Compound & Symmetry & System & Method & Remark & Result & lab value \\
\hline
Ti$_2$Ge (titanium germanide) & #194 & (11$\bar{2}$0) surface, 13.4 Å thick layer & PET-MAD-S 1.6 (machine-learned potential) & - & surface energy γ 1.83 J/m² & - \\
In$_2$Al$_3$As$_5$ (indium aluminum arsenide) & #8 & - & DFT (r2SCAN) & - & average electron effective mass 0.09 m₀ & - \\
IrNiSe$_4$ (iridium nickel selenide) & #12 & freestanding sheet, 2-layer & r2SCAN+D3(BJ) & - & cleavage energy E$_{cl}$ 0.75 J/m² & - \\
Hf$_4$BiAsP$_2$ & #187 & Ta at the Hf position (3-fold site), substitution level 1/16 & DFT (r2SCAN) & - & substitution energy 1.35 eV & - \\
In$_3$GaP$_4$ (indium gallium phosphide) & #6 & Ru at the Ga position, substitution level 1/4 & DD-r2SCANH & - & calculated width of the largest electronic gap close to E$_F$ 0.475 eV; calculated E$_{gap}$ (HOMO-LUMO) 0.475 eV; total magnetization of the cell 1 μB; largest atomic spin magnetic moment 0.456 μB & In0.75Ga0.25P (P63mc): band gap = 1.6 eV (nanostructure, 10 K, photoluminescence assigned to band-to-band emission) \\
rhombohedral V$_2$O$_3$ (10$\bar{1}$1) & - & 7.9 Å thick layer & vdW-DF-cx & doubtful: it includes the strain energy of another functional's geometry & surface energy γ 1.65 J/m² & - \\
intermetallic La$_8$CoPd$_3$ & #166 & - & DFT (r2SCAN) & - & DOS within ~0.4 eV of E$_F$ 1.025 states/eV per atom & - \\
intermetallic Nb$_2$MoZn (110) & #123 & 4.6 Å thick layer & rev-vdW-DF2 & doubtful: it includes the strain energy of another functional's geometry & surface energy γ 2.32 J/m² & - \\
BaMnPtO$_6$ (barium manganese platinum oxide) & #149 & (11$\bar{2}$0) surface, 10.2 Å thick layer & BLYP & - & work function φ 5.27 eV & - \\
PtNi2Cu4 & R3m & Co substituting for Cu (next to 6 Cu, 3 Ni and 3 Pt), 25% Co & DFT (r2SCAN) & - & DOS within ~0.4 eV of E$_F$ 0.747 states/eV per atom; spin polarization around the Fermi energy -54.08 %; total magnetization of the cell 3.083 μB; largest atomic spin magnetic moment 1.997 μB & - \\
TiCrIr6 & P4/mmm & - & DFT (PBEsol) & - & DOS within ~0.4 eV of E$_F$ 0.732 states/eV per atom; spin polarization around the Fermi energy 21.46 %; largest atomic spin magnetic moment 0.804 μB & - \\
BaYb$_2$NiO$_5$ (barium ytterbium nickel oxide) & - & (100) slab, ~7 Å thick & MGGAC & doubtful; 4f levels left out & IP 2.98 eV & - \\
KNaEuNbO$_5$ (100) & #129 & 11.3 Å thick layer & GAM & doubtful: it includes the strain energy of another functional's geometry & surface energy γ 0.71 J/m² & - \\
K$_2$LiGaAs$_2$ (potassium lithium gallium arsenide) & #64 & Cd at the Ga position, substitution level 1/4 & DFT-LDA & doubtful: it includes the strain energy of another functional's geometry & substitution energy 0.87 eV & - \\
Hf$_3$TiS$_4$Se$_4$ & #8 & freestanding sheet, 2-layer & r2SCAN+rVV10 & - & directionally averaged hole effective mass (harmonic mean) 0.198 m₀ & - \\
intermetallic Ti$_5$Co$_6$Cu & #71 & - & EAM (force field) & doubtful: it relaxed to a cell whose proportions differ from the given one's by over 8% & Hill-averaged shear modulus G$_H$ 41.62 GPa; VRH Young's modulus 113.7 GPa; ν (Hill average) 0.366; speed of sound (longitudinal, polycrystalline) 5.454 km s⁻¹; speed of sound (shear waves, polycrystal) 2.510 km s⁻¹; Debye temperature from elastic constants 351.4 K & - \\